First-principles data

## reaction Ru(EtCp)(dmpd)(g) + 7 N2H4(g) → Ru(s) + 14 HCN(g) + 17 H2(g), dmpd: 2,4-dimethylpentadienyl
CCSD(T) with measured sublimation enthalpies results
ΔrH(298 K): 10.69 eV

## gas-phase reaction MoCpMe(CO)3 + H2 → MoHMe(CO)3 + CpH
r²SCAN-D4//PBE0-D3(BJ) results
remark: not checked against measurements; the saddle lies below the separated products; oxidative addition wasn't searched
HTS − ΣH(separated reactants) at 298 K, one step: 227.7 kJ mol⁻¹

## β-Si3N4 (P63/m), Mg on Si's site next to interstitial H, charge 0, spin 1/2, about Cs symmetry, nucleus: Si with 4 N at 1.72 to 1.74 Å, 1.74 Å from the atom with the most spin
PBEsol on HSE06 geometries results
spin-up minus spin-down electron count in the atom's Voronoi cell: 0.002 electrons

## second transition state in the aqueous cleavage of the Si-O bond of Si-OH at a corner of the cube Si8O12, whose other corners bear H (a cluster model of SiO2) by HF, 3 further explicit waters, etchant at 1 mol/L, associative path; at this point: Si-O breaks
ωB97M-V/SMD//B3LYP-D4 results
Wiberg bond order between the central Si and the leaving O: 0.25
IAO atomic charge at the Si centre: 1.97 e
charge of the departing O atom in the intrinsic atomic orbital basis: -0.74 e

## otherwise H-covered Si(001)-2×1, with one As atom just under the site, reaction Si2H6(g) → SiH3* + SiH3* (dissociative adsorption) at the two atoms of one dimer (bare Si and bare Si), 2.36 nm² cell
r²SCAN+rVV10 results
Si-Si distance at the transition state (a bond that the reaction forms, shorter of two): 2.50 Å
Si-Si distance at the transition state (a bond that the reaction forms, longer of two): 2.88 Å
TS bond length of the Si–Si bond that is cleaved: 2.47 Å
lower bound on the magnitude of the imaginary frequency at the transition state: 258 cm-1

## hexagonal Al₄Zr₅ (P6₃/mcm, No. 193)
optB88-vdW//rev-vdW-DF2 results
formation enthalpy: -0.43 eV per atom
measured: formation enthalpy = -468 kJ/mol, or -0.5389 eV/atom (Knudsen effusion)

## Cu–Os pair (neutral atoms, isolated), lowest electronic state found, relative to the separated-atom limit
scalar-relativistic PBE0 results
remark: not checked against measurements; lacks spin-orbit coupling, which matters here
interatomic potential at 1.6 Å: 8.044 eV
interatomic potential at 1.8 Å: 1.930 eV
interatomic potential at 2 Å: -0.625 eV
interatomic potential at 2.2 Å: -1.485 eV

## amorphous HfO₂ with 6.7 OH/nm², reaction C2H5* → C2H4 + H* at a full inhibitor layer of iodoethane (bound by EtI → C2H5* + I*; 1.7 per nm²), 1.19 nm² surface unit cell
transition-state theory on optB88-vdW//r²SCAN+rVV10 results
remark: r2SCAN+rVV10 missed its lab check on layers' densities and losses; one patch of a glass that a learned potential made
log10 of the net rate per site in s⁻¹ at 150 °C, ignoring competing reactions: -8.5
log10 of the net rate per site in s⁻¹ at 250 °C, ignoring competing reactions: -4.4
log10 of the net rate per site in s⁻¹ at 350 °C, ignoring competing reactions: -1.6
log10 of the net rate per site in s⁻¹ at 450 °C, ignoring competing reactions: 0.4

## SiO2 on Si(001) under 1.5% biaxial compression, Si dangling bond (backed by three Si, a model of the Pb1 centre) near the interface, 1.0 Å into the Si from interface 1
HISS results
remark: one site in one model; the same calculation in HSE06 failed its lab check
(+1/0) charge transition level above the Si VBM: 0.11 eV

## gas-phase reaction Hf(MeCp)2(CH3)2 + cyclo[CH2SiH2CH2SiH2] → Hf(CH2SiH2CH2SiH2CH3)(MeCp)2(CH3), second reactant: a molecular model of a carbosilane ring of two Si; surface modeled: a low-k organosilicate
transition-state theory with Eckart tunneling on PW6B95-D3(BJ)//ωB97X-D3(BJ) results
remark: not checked against measurements; another of the model's groups binds in the highest saddle, which may lie too low
log₁₀[k∞(100 °C)/(cm³ molec⁻¹ s⁻¹)]: -36.0
log₁₀[k∞(200 °C)/(cm³ molec⁻¹ s⁻¹)]: -32.1
log₁₀[k∞(300 °C)/(cm³ molec⁻¹ s⁻¹)]: -29.6
log₁₀[k∞(400 °C)/(cm³ molec⁻¹ s⁻¹)]: -27.7

## tetragonal ZnIr₅Mg₂B₂ (P4/mbm, No. 127), after r2SCAN structural relaxation
LAK + Boltzmann transport with a constant mean free path results
remark: not checked against measurements
transverse orbital magnetoresistance Δρ/ρ at Bλ = 100 T nm (averaged over three axes): 5.4 %
transverse orbital magnetoresistance Δρ/ρ at Bλ = 1000 T nm (averaged over three axes): 130 %
longitudinal Lorentz-force magnetoresistance Δρ/ρ0 (three-axis mean, B × mean free path = 100 T nm): 4.4 %
longitudinal Lorentz-force magnetoresistance Δρ/ρ0 (three-axis mean, B × mean free path = 1000 T nm): 75 %

## SiH2(NMe2)2 adsorbed on bare Rh(111), coverage 1.01 per nm², reacted: split into SiC4H12N2 (on Rh) and 2 × H (on Rh), 2 Si-H bonds opened
vdW-DF2 results
remark: the same calculation in r2SCAN+rVV10 missed its lab check; other products may be lower
reactive adsorption energy E_ads vs. gas-phase adsorbate (more negative = stronger binding): -2.27 eV

## non-crystalline In₂O₃, O atom (bonded to 3 In; 3.38 Å from the defect) at an O vacancy (charge 0; the missing O was bonded to 4 In; nearest metals In at 1.6 Å, In at 1.8 Å, In at 2.4 Å, In at 2.5 Å and In at 3.7 Å)
r2SCAN meta-GGA results
remark: not checked against measurements; a learned potential made the glass; with the core hole its sign may differ
initial-state O 1s core-level binding energy shift relative to the O average in the defect-free film: -0.08 eV
initial-state O 1s core-level binding energy shift relative to the same atom in the defect-free structure: 0.10 eV

## 5-layer stack of MoS2 in AbA BcB CaC AbA BaB stacking, stacking order: bottom → top, anions: uppercase
r²SCAN+rVV10 results
remark: not checked against measurements
interlayer E_bind (per interface): 22.19 meV Å⁻²
potential step (top vacuum minus bottom vacuum): -168.8 mV
out-of-plane 2D polarization (positive upward): -1.495 pC/m

## amorphous In-Ga-Zn-O (In:Ga:Zn = 1:2:1), Zn atom (bonded to 3 O and 1 H; to 4 O without the defect; 1.71 Å from the defect) at an O vacancy holding two H (charge +2; as one H on metal and a hydroxyl; the missing O was bonded to 1 Ga and 3 Zn; nearest metals Zn at 1.8 Å, Zn at 1.9 Å, Zn at 2.1 Å, Ga at 2.4 Å and In at 3.4 Å)
LAK on r²SCAN geometries results
remark: such values missed their lab check; a learned potential made the glass
⁶⁷Zn NQCC (C_Q): 26.9 MHz

## aqueous cleavage of the Al-F bond of [AlF(H2O)4-F]⁺ by F⁻, 3 additional explicit H₂O, etchant at 1 mol L⁻¹, path starting with binding of the new group at the metal center
ωB97M-V/SMD//B3LYP-D4 results
remark: this method missed its lab check; ωB97M-V's barriers on metals are below measured ones
Gibbs energy of activation at 25 °C taken as the largest increase from the reactants or any preceding minimum: 65.5 kJ mol⁻¹
log10 of the Eyring rate constant per bond (s⁻¹) at 25 °C and 1 M etchant: 1.3

## amorphous In-Ga-Zn-O (In:Ga:Zn = 1:1:4), Zn atom (bonded to 4 O; 3.97 Å from the defect) at an O vacancy (charge 0; the missing O was bonded to 1 In, 1 Ga and 2 Zn; nearest metals Ga at 1.6 Å, Zn at 1.7 Å, In at 2.4 Å, Zn at 2.6 Å and Zn at 3.3 Å)
r2SCAN meta-GGA results
remark: not checked against measurements; a learned potential made the glass; with the core hole its sign may differ
initial-state Zn 1s core-level binding energy shift relative to the Zn average in the defect-free film: -0.15 eV
initial-state Zn 1s core-level binding energy shift relative to the same atom in the defect-free structure: 0.09 eV

## α-cristobalite SiO₂(101) terminated by 4.9 non-geminal single silanol groups per nm², reaction O-SiCl3* + NH3 → O-SiCl2(NH2)* + HCl (co-reactant's ligand exchange; following O-H* + SiCl4 → O-SiCl3* + HCl; the grafted Si is bonded to one O of the surface), surface cell area 1.63 nm²
transition-state theory on ωB97M-V//r²SCAN+rVV10 results
remark: r2SCAN+rVV10 missed its lab check on barriers; the products lie above the transition state
log10[k(300 °C)/s⁻¹], starting from the adsorbed state: 8.5
log10[k(400 °C)/s⁻¹], starting from the adsorbed state: 9.3

## clean Mo(110), surface Mo atom (bonded to H and 10 Mo, and to C of the adsorbate; level with the adsorbate-free surface's top heavy atom) beside intact adsorbed (benzene)(1,3-cyclohexadiene)ruthenium, surface concentration Γ = 0.89 nm⁻²
PBEsol ΔSCF on r²SCAN+rVV10 geometries results
remark: its lab check passed, but had no case like this; partly dissociated, with a bond stretched by over 18%
binding energy Eb of the molybdenum 3d5/2 level with respect to the Fermi energy after calibration to one experimental line: 227.78 eV
XPS chemical shift of Mo 3d5/2 from the substrate component: -0.12 eV

## SiO2 on 3C-SiC(001), Si atom (bonded to 4 C at 1.86 to 1.92 Å; 2.9 Å into the 3C-SiC from the interface) in a stack
PBEsol ΔSCF on HSE06 geometries results
remark: atoms' shifts narrowly missed their lab check; one small model of the interface; the frozen core made Si's shifts 12% too large in test molecules
core-level Si 2p binding-energy shift (relative to the mean line inside the 3C-SiC): 0.07 eV
initial-state part of the Si 2p shift (relative to the mean line inside the 3C-SiC): 0.00 eV
final-state (screening) part of the Si 2p shift (relative to the mean line inside the 3C-SiC): 0.07 eV

## clean Cu(111), band of the bend of CH bonded to two C (mixed with the C-C stretch of CH bonded to two C; the highest in wavenumber of 8 such; 2 modes per cell) at the reacting site after the step aniline → NHPh* + H* (aniline dissociates at a bond to H), 0.9 nm² supercell
r²SCAN+rVV10 results
remark: not checked against measurements; the product may have lower forms
out-of-plane IR intensity per cell: 4.7 km/mol

## HBr-adsorbed a-InGaZnO₄ (0.9 HBr/nm², initially bare surface), surface unit cell of 1.16 nm²
r²SCAN+rVV10 results
remark: one patch of a glass that a learned potential made
average Bader charge, before surface modification, on surface Zn atoms that receive 1 added Br: 1.28 e
average Bader charge on surface Zn atoms with 1 added Br, after surface modification: 1.26 e
mean Zn–O back-bond length before modification, for back bonds that stay intact, surface Zn bonded to 1 of the added Br: 1.903 Å
mean bond distance from surface Zn carrying 1 added Br to its back-bonded O neighbours, intact bonds, after modification: 1.978 Å

## coincidence interface of Cu(111) with Al-terminated wurtzite AlN(0001), 13:9 supercell match, relative rotation 13.9°, with the strain (-2.2% and -2.2%) applied to AlN
r2SCAN meta-GGA results
remark: an idealized interface
nearest-neighbour Cu–Al distance across the interface: 2.49 Å
nearest-neighbour Cu–N distance across the interface: 2.97 Å

## CO2 adsorbed on N/Ti-terminated TiN(100)
optB88-vdW//rev-vdW-DF2 results
remark: the same calculation in rev-vdW-DF2 missed its lab check
ΔE_ads (negative for stable adsorption): -0.91 eV
formation energy relative to H₂O(g), CH₄(g) and H₂(g): 0.96 eV

## oxygen vacancy near the a-SiO₂/a-InGaZnO₄ interface (model 2), 5.4 Å into the amorphous SiO2 from interface 1, total charge 0, reaction: Si-Si + H2S → Si-SH + H-Si
r2SCAN meta-GGA results
remark: one path at one site in one model; an end point may not be fully relaxed; more than one step, with one saddle converged; the path dips below its start; not checked against measurements
forward energy barrier: 2.03 eV

## otherwise hydrogen-terminated Si(001) 2x1 surface, reaction GeH4(g) → GeH3* + H* (dissociative adsorption) at neighbouring atoms of two dimers in one row (bare Si and bare Si), surface cell area 2.36 nm²
RPBE//r²SCAN+rVV10 results
remark: r2SCAN+rVV10 missed its lab check on barriers; the saddle may be that of another motion
activation energy from the adsorbed state: 0.05 eV
TS energy vs. separated reactants: 0.04 eV
ΔE‡_rev: 2.22 eV

## wurtzite-structure Al₀.₇₅Sc₀.₂₅N with 18.8% cation-site occupancy by titanium and 6.25% charge-compensating metal-site vacancies, σ = 0, single SQS configuration, Al₂₄Sc₁₂Ti₉N₄₈
r²SCAN+rVV10 results
mean Born effective charge of Al, ⊥ c: 2.74 e
average Born effective charge of Al along the c axis: 2.92 e
mean Born effective charge of Ti, ⊥ c: 3.85 e
average Born effective charge of Ti along the c axis: 4.17 e
mean Born effective charge of Sc, ⊥ c: 3.15 e
average Born effective charge of Sc along the c axis: 3.59 e

## clean Co(0001), reaction [C4H9S]* + Ru(EtCp)2 → EtCp* + [C4H9S]Ru(EtCp) (Ru(EtCp)2 = bis(ethylcyclopentadienyl)ruthenium) at a full inhibitor layer of butanethiol (bound by BuSH → C4H9S* + ½ H2; 6.1 per nm²), 1.47 nm² surface unit cell
rev-vdW-DF2//r²SCAN+rVV10 results
remark: not checked against measurements; a structure isn't fully relaxed; a surface atom is drawn up, over an unknown barrier; an inhibitor lifts off the surface, over an unknown barrier; from a constrained structure, not a true saddle
apparent activation energy relative to the separated reactants: 6.64 eV
activation barrier from the adsorbed state: 7.09 eV

## cubic RhSr₂ (Fm3̄m, No. 225), after r2SCAN structural relaxation
HSE06 hybrid DFT results
remark: the lattice has imaginary phonons at 295 K in one or more functionals
average carrier speed at the Fermi level: 4.44 ×10⁵ m/s

## SiH₃CH₂CHCH₂ on the Si-terminated IrSi(011) surface (axes b < a < c)
optB88-vdW//rev-vdW-DF2 results
remark: the same calculation in rev-vdW-DF2 missed its lab check; a pose with a barely broken bond is lower; some starts fell apart, so it may be short-lived
ΔE_ads (negative for stable adsorption): -1.17 eV
formation energy relative to CH₄(g), SiH₄(g) and H₂(g): 1.83 eV

## dissociative electron ionisation of an isolated HfOF₂ molecule giving neutral HfF₂, O⁺ and 2 outgoing electrons
ωB97M-V//ωB97X-D3(BJ) results
remark: not checked against measurements; the spin-orbit correction may lower a closed shell slightly too much
thermochemical threshold Eth(0 K): 20.51 eV

## A15 BiNb₃, after r2SCAN structural relaxation
r²SCAN with spin–orbit coupling + Boltzmann transport with a constant mean free path results
remark: the same calculation in r2SCAN missed its lab check; the mean Hall coefficient's sign depends on the scattering that is assumed
single-band carrier concentration at 295 K from the absolute value of the mean RH: 1.00 ×10²² cm⁻³
ratio of Hall mobility to mean free path (in nm) at 295 K: 1.63 cm2/V·s